Simulation summary

| crystal | space group | functional | remark | result | expt. |
|---|---|---|---|---|---|
| Zn2Ge3O8 | P4_332 | DFT-r2SCAN | - | εs 10 | - |
| Nb5Rh | Cmmm | DFT-r2SCAN | - | width of the energy window where the principal components of Re ε differ in sign 0.00 eV; chroma C* 7; CIE L* 85; a* value 1; b* (yellowness/blueness) 7; lowest of the three principal plasma energies 5.50 eV | - |
| CsHgI3 | C2/m | DFT-HSE06 | - | calculated direct gap Eg^dir 2.78 eV | - |
| pyrophanite (MnTiO3) | R-3 | r2SCAN+U | - | compression modulus 176 GPa | bulk modulus = 170 GPa |
| ZrTaO4 | P2_1/c | r2SCAN+rVV10 | - | ΔHf -3.2 eV atom⁻¹ | - |
| Pr6Ni2N | P2_1/c | DFT-r2SCAN | 4f moments left out | total magnetic moment per atom 0.0 μB per atom | - |
| EuTm2O4 | Pnma | DFT-r2SCAN | - | volume 14 Å^3/atom | - |
| MgZr5N6 | C2/m | r2SCAN+rVV10 | - | lowest of the three principal plasma energies 4.75 eV; second-highest principal plasma energy divided by the highest 0.88; fraction of incident solar radiation absorbed by a flat surface 30 %; T_vis (daylight, 10 nm thick film) 70 %; localized surface plasmon resonance quality factor −ε1/ε2 at 633 nm 2.66; R at 633 nm 82 % | - |